{"formula": "InGa3Al2N6", "sg": "Cm", "case": "neutral Ga monovacancy (VGa) (site 1 of 3), 36-atom cell, from the pure elements", "xc": "MACE-MPA-0 (machine-learned potential)", "ΔEf [eV]": 6.27}
{"formula": "ZnCdSn2O6", "sg": "R3", "xc": "DFT (PBE)", "remark": "doubtful: it includes the strain energy of another functional's geometry", "mixing enthalpy with respect to R-3 CdSnO3 and R-3 ZnSnO3 [meV atom⁻¹]": 8.991}
{"formula": "GeSiN2O", "sg": "Cm", "case": "Cl substituting for O (next to 2 Ge), 1 in 6", "xc": "DFT (PBE)", "calculated widest DOS gap near the Fermi level EF [eV]": 2.625, "calculated E_LUMO − E_HOMO [eV]": 0.000}
{"formula": "TiNbGe4 (110)", "sg": "F222", "case": "4.3 Å film", "xc": "r2SCAN meta-GGA", "specific surface energy [J/m2]": 1.12}
{"formula": "GeSi3 (11-20)", "sg": "R3m", "case": "7.8 Å film, hydrogen-capped", "xc": "HSE06@PBE", "calculated Eg^dir [eV]": 1.826}
{"formula": "rubidium graphite (10-10)", "sg": "P6/mmm", "case": "17.2 Å film", "xc": "DFT-LDA", "E_vac − EF [eV]": 2.61}
{"formula": "FeNi3Si2", "sg": "Amm2", "xc": "PET-OMat-S (machine-learned potential)", "V/N [Å^3/atom]": 11.0}
{"formula": "In2GaTe2Se", "sg": "P3m1", "case": "Pb substituting for In (next to 6 Te), 25% Pb", "xc": "DFT (PBEsol)", "electronic density of states near the Fermi level (within about 0.4 eV) [states/eV per atom]": 0.366}
{"formula": "RhPt", "sg": "R-3m", "case": "(11-20) surface, 5.5 Å film", "xc": "DFT (PBEsol)", "specific surface energy [J/m2]": 2.57}
{"formula": "CoNiCu (110)", "sg": "I4mm", "case": "3.5 Å film", "xc": "DFT (PBEsol)", "magnetic moment per atom [μB/atom]": 0.84}
{"formula": "SnGeSeTe (11-20)", "sg": "R3m", "case": "4.2 Å film", "xc": "PET-OMAD-S (machine-learned potential)", "specific surface energy [J/m2]": 0.25}
{"formula": "LiSc2Pt", "sg": "Fm-3m", "xc": "DFT-LDA", "electronic density of states near the Fermi level (within about 0.2 eV) [states/eV per atom]": 0.739, "mean Fermi velocity ⟨vF⟩ [10⁵ m/s]": 2.297}
{"formula": "Sn3Ge3N8", "sg": "Pm", "case": "neutral N monovacancy (VN) (site 5 of 8), 28-atom cell, from the pure elements", "xc": "DFT (PBE)", "ΔEf [eV]": 1.90}
{"formula": "TaRuCoAl (110)", "sg": "P4mm", "case": "6.6 Å film", "xc": "revPBE", "remark": "doubtful", "electronic density of states near the Fermi level (within about 0.2 eV) [states/eV per atom]": 0.521}
{"formula": "In2Al3Ga3As8", "sg": "C2", "xc": "DFT (PBEsol)", "directional harmonic mean hole mass ⟨1/mh*⟩⁻¹ [m_e]": 0.111, "mixing enthalpy with respect to Amm2 InGa3As4 and Amm2 InAl3As4 [meV atom⁻¹]": 2.072}
{"formula": "heazlewoodite (nickel subsulfide)", "case": "(0001) slab, 9.3 Å film", "xc": "DFT (PBEsol)", "⟨dNN⟩ [angstrom]": 2.191, "z_max − z_min of the slab's atomic positions [angstrom]": 8.209, "shortest interatomic distance [angstrom]": 2.149}
{"formula": "MgCd4Se5 (11-20)", "sg": "R3m", "case": "6.5 Å film", "xc": "DFT (PBE)", "calculated band gap [eV]": 1.64}
{"formula": "ScAlN2 (010)", "sg": "C2/m", "case": "4.5 Å film", "xc": "PET-OMAD-S (machine-learned potential)", "specific surface energy [J/m2]": 3.06}
{"formula": "MgZnO2", "sg": "Amm2", "case": "Ga-on-Zn substitution (GaZn) (site 3 of 3), 1 in 6", "xc": "r2SCAN+D4", "calculated widest DOS gap near the Fermi level EF [eV]": 2.008, "calculated E_LUMO − E_HOMO [eV]": 0.000, "experiment": "MgZnO2 (alloy, P63mc): band gap 4.5 eV (film)"}
{"formula": "Cd3Hg3S2Se4", "sg": "P3m1", "case": "Sb-on-Se substitution (SbSe) (site 2 of 4), 25% Sb", "xc": "DFT-LDA", "remark": "doubtful", "total magnetization of the cell [μB]": 0.041, "maximum atom-resolved spin moment [μB]": 0.031}
{"formula": "hafnium titanate", "sg": "C2/m", "xc": "DFT (PBEsol)", "D_calc [g/cm³]": 6.424, "⟨dNN⟩ [angstrom]": 1.957, "lattice constant b [angstrom]": 3.870, "lattice angle β of the conventional cell [°]": 111.1, "mean separation ⟨d⟩ between hafnium and its 6 closest neighbors [angstrom]": 2.058, "experiment": "HfTiO4 (Pbcn): density 7.21 g/cm³"}
{"formula": "baddeleyite-type TiO2", "sg": "P21/c", "case": "(001) surface, 7.4 Å film", "xc": "SevenNet-0 (machine-learned potential)", "remark": "doubtful: the cells may differ in a second way, such as a distortion that only some of them made, so their differences needn't come from the stated change", "specific surface energy [J/m2]": 0.55, "experiment": "TiO2 (rutile, P42/mnm): mean surface energy 2.2 J/m² (calorimetry)"}
{"formula": "phi-AgIn2 (101)", "case": "6.7 Å film", "xc": "DFT (PBE)", "specific surface energy [J/m2]": 0.47}
{"formula": "zinc-blende InSb", "sg": "F-43m", "case": "Si substituting for Sb, 1 in 16", "xc": "DFT (PBEsol)", "calculated E_LUMO − E_HOMO [eV]": 0.000}
{"formula": "Mg2STe", "sg": "P3m1", "xc": "r2SCAN meta-GGA", "unit-cell edge length a [angstrom]": 4.291, "c lattice constant [angstrom]": 6.982}
{"formula": "Si2CGe", "sg": "Pmn2_1", "case": "neutral antisite Ge on the C sublattice (GeC), 32-atom cell, from the pure elements", "xc": "PET-MAD-S 1.6 (machine-learned potential)", "ΔEf [eV]": 0.46}
{"formula": "TiPt2NiSi4", "sg": "Pm", "xc": "DFT (PBE)", "electronic density of states near the Fermi level (within about 0.4 eV) [states/eV per atom]": 0.536}
{"formula": "Y2Si3N4O3", "sg": "P-421m", "case": "(100) surface, 3.8 Å film", "xc": "LAK", "calculated band gap [eV]": 3.00}
{"formula": "molybdenum mononitride", "case": "(11-20)-oriented film, about 9 Å thick, with W for the outermost Mo", "xc": "DFT (PBEsol)", "E_vac − EF [eV]": 4.72}
{"formula": "Si5C3Ge2", "sg": "Cm", "case": "neutral Si monovacancy (VSi) (site 2 of 3), 30-atom cell, from the pure elements", "xc": "PBE+D3(BJ)", "remark": "doubtful: it includes the strain energy of another functional's geometry", "ΔEf [eV]": 0.13}
{"formula": "ThPt2Si2 (100)", "sg": "P4/nmm", "case": "6.4 Å film", "xc": "r2SCAN+SOC", "remark": "doubtful: it includes the strain energy of another functional's geometry", "specific surface energy [J/m2]": 1.58}
{"formula": "AlInO3 (11-20)", "sg": "R3c", "case": "5.2 Å film", "xc": "DFT (PBE)", "specific surface energy [J/m2]": 1.08}